Computed values

compound, symmetry, system, method, remark, result, observed
Ga7N3As3P, R3m, -, PBE, -, mean atomic volume 18.0 A^3/atom, -
P3Sb, Pm, -, LDA, -, ΘD (elastic) 319.5 K, -
cubic Rb2KInF6, -, -, r2SCAN, -, mean atomic volume 19.0 A^3/atom, "volume = 18.78 Å³/atom (298 K, diffraction)"
Mg2Zn2STe3, Pm, -, HSE06@PBE, -, computed E_gap 1.37 eV, -
Ge6SiO8, P63mc, -, SevenNet-l3i5 (machine-learned potential), without LO-TO splitting, ω_max(Γ) 811 cm⁻¹, -
MgZn2Se3, P3m1, -, PBEsol, -, conduction-band effective mass 0.12 m₀, -
Zr3Ta3Sn4, Amm2, -, vdW-DF-cx, -, computed E_gap 0.00 eV, -
HfMoSe4, P2/m, constrained to the HfVSe4 lattice, LDA (VWN), -, electronic density of states near the Fermi level (within about 0.2 eV) 0.631 states/eV per atom; largest on-site spin moment 0.000 μ_B, -